First-principles data

r2SCAN+rVV10 run on monoclinic YKRb2F6, neutral V(F) defect (site 2 of 3), supercell size: 40 atoms finished: M_tot per cell = 1 Bohr magnetons, highest spin magnetic moment among all atomic sites = 0.039 Bohr magnetons
rVV10 run on Pd2MnO6 in P-31m, #162 finished: formation energy = -0.92 eV per atom
MACE-MPA-0 (machine-learned potential) run on In2Ti in Cmmm, #65 (remark: without LO-TO splitting) finished: ω_max(Γ) = 185 cm⁻¹
r2SCAN run on BiInAu4Sb2 in I4/mmm, #139, neutral V(Sb) defect, supercell size: 32 atoms finished: density of electronic states g(E) within roughly 0.4 eV on either side of the Fermi level = 0.442 states/eV per atom
PBEsol run on Ag2HgGeSSe3 in Cm finished: bulk modulus B_0 = 52 GPa
HSE06 run on Ni9Si2Sb in P4/mmm, #123, neutral Sb(Si) defect, 48-site supercell, all Δμ = 0 relative to the elemental phases (remark: doubtful: it includes the strain energy of another functional's geometry) finished: formation energy E_f = 1.21 eV
HSE06 run on 1T-HfS2 in P-3m1, Pd substituting for Hf, 1 in 9 finished: calculated largest eigenvalue gap in the neighborhood of the Fermi level = 1.519 eV, calculated E_gap (HOMO-LUMO) = 1.519 eV [observed: undoped HfS2 (P-3m1): band gap 1.9 eV]
HSE06 run on Co2CaSi2N in I4/mmm, #139, B(N) defect, sublattice concentration 1/5 finished: density of electronic states g(E) within roughly 0.4 eV on either side of the Fermi level = 0.296 states/eV per atom
r2SCAN run on D019 InTi3 in P6_3/mmc, #194 finished: cell parameter a = 5.901 angstrom, length of lattice vector c = 4.770 angstrom, ρ_calc = 5.966 g/cm³, average nearest-neighbor distance = 2.927 angstrom, minimum nearest-neighbour distance = 2.924 angstrom [observed: a = 5.85 Å (Ni3Sn type)]
r2SCAN run on MnK2Cl4Br2(101) in I4/mmm, #139, film thickness 5.7 Å finished: electron affinity (EA) = 5.58 eV
HSEsol run on ordered Mg0.5Hg0.5S(010) in Pmc2_1, #26, film thickness 14.0 Å (remark: doubtful: it includes the strain energy of another functional's geometry) finished: surface energy per unit area = 0.27 J/m^2
r2SCAN run on In7CuLa2 in P4mm, #99, Pd(Cu) defect, sublattice concentration 1/4 finished: cell parameter a = 4.692 angstrom, length of lattice vector c = 11.78 angstrom, mean dopant-site bond length (CN = 5) = 2.651 angstrom, change in average atomic volume = 0.471 %
GFN1-xTB (tight binding) run on Ge7Si2C3 in Cm, neutral C vacancy (site 2 of 3), 36-atom cell finished: density of electronic states g(E) within roughly 0.4 eV on either side of the Fermi level = 0.223 states/eV per atom
HSE06 run on Ta3W5 in Im-3m finished: formation energy = -0.09 eV per atom
r2SCAN run on VZr2Te4(110) in C2/m, #12, film thickness 11.2 Å finished: work function = 4.52 eV
LDA+SOC run on PaP2 (protactinium diphosphide) in P4/nmm, #129, neutral V(P) defect (5-fold site), 24-atom host supercell, P-rich regime (remark: doubtful: it includes the strain energy of another functional's geometry) finished: formation energy E_f = 3.35 eV
optB88-vdW run on HgBa2AsSb(010) in P2_1/m, #11, film thickness 4.7 Å finished: electron affinity (EA) = 2.72 eV
PBEsol run on FeW3S4 in P-1, #2 finished: total magnetic moment per atom = 0.42 μ_B/atom
HSEsol run on Mo2TaN3(10-10) in P-31m, #162, film thickness 8.6 Å finished: work function = 3.82 eV
SCAN+rVV10 run on SrTeV2O8 in C2/m, #12 (remark: doubtful: the cell may not be fully relaxed) finished: volume per atom = 15.2 Å^3/atom [observed: SrTeV2O8 (P-1): volume 14.86 Å³/atom (293 K, diffraction)]
r2SCAN run on Ga4InCu3Y2 in C222, #21, Sn(Ga) defect (site 1 of 3), sublattice concentration 1/12 finished: substitution energy E_sub = 0.40 eV
PBEsol run on BaSnF6 in Fm-3m, (001) surface, 4.5 Å film finished: electron affinity (EA) = 2.95 eV
HSE06 run on Rb2ZnGeSe4 in I-42m, Li substituting for Zn, 1 in 4 finished: calculated largest eigenvalue gap in the neighborhood of the Fermi level = 2.792 eV, calculated E_gap (HOMO-LUMO) = 0.000 eV
PBEsol run on HgMnTe2 in R-3m, #166 finished: cell parameter a = 3.800 angstrom, length of lattice vector c = 23.65 angstrom, ρ_calc = 8.600 g/cm³, average nearest-neighbor distance = 2.819 angstrom, minimum nearest-neighbour distance = 2.670 angstrom